DFT results

InAl6 (space group C2/m) / PET-OMat-S (machine-learned potential) (remark: without LO-TO splitting) / ω_max(Γ): 306 1/cm
ε-cobalt monosilicide, ε_biax = -2% in the (001) plane / PET-MAD-S 1.6 (machine-learned potential) (remark: without LO-TO splitting) / ω_max(Γ): 465 1/cm; vs measured: unstrained CoSi (B20 cubic, P213): highest zone-centre phonon 423.4 cm⁻¹ (single crystal, 40 K, inelastic neutron scattering)
CdNiO2 (space group R-3m) / CHGNet 0.3.0 (machine-learned potential) (remark: without LO-TO splitting) / ω_max(Γ): 398 1/cm
Ti2MoNbRu4 (space group Pmmm) / PET-MAD-S 1.6 (machine-learned potential) (remark: without LO-TO splitting) / ω_max(Γ): 334 1/cm
ZrPtS4, atomically thin sheet, in-plane uniaxial ε = +1%, ⊥ shortest lattice translation / DFT-PBEsol (remark: without LO-TO splitting) / ω_max(Γ): 331 1/cm
KCu4In6 (space group P-6m2) / PET-OMAD-S (machine-learned potential) (remark: without LO-TO splitting) / ω_max(Γ): 174 1/cm
Cd6STe5 (space group Cm) / PET-OMat-S (machine-learned potential) (remark: without LO-TO splitting) / ω_max(Γ): 236 1/cm
TaTeSe, atomically thin sheet / DFT-PBEsol (remark: without LO-TO splitting) / ω_max(Γ): 240 1/cm
Sr2N (strontium subnitride) (space group R-3m), +1.6% [0001] uniaxial strain / WC (remark: without LO-TO splitting) / ω_max(Γ): 372 1/cm
FeCoPt (space group C2/m) / MACE-MPA-0 (machine-learned potential) (remark: without LO-TO splitting) / ω_max(Γ): 223 1/cm
GeSi7 (space group Pmm2) / DFT-PBEsol (remark: without LO-TO splitting) / ω_max(Γ): 501 1/cm
TiBiMn2O6 (space group R3) / PET-OMat-S (machine-learned potential) (remark: without LO-TO splitting) / ω_max(Γ): 602 1/cm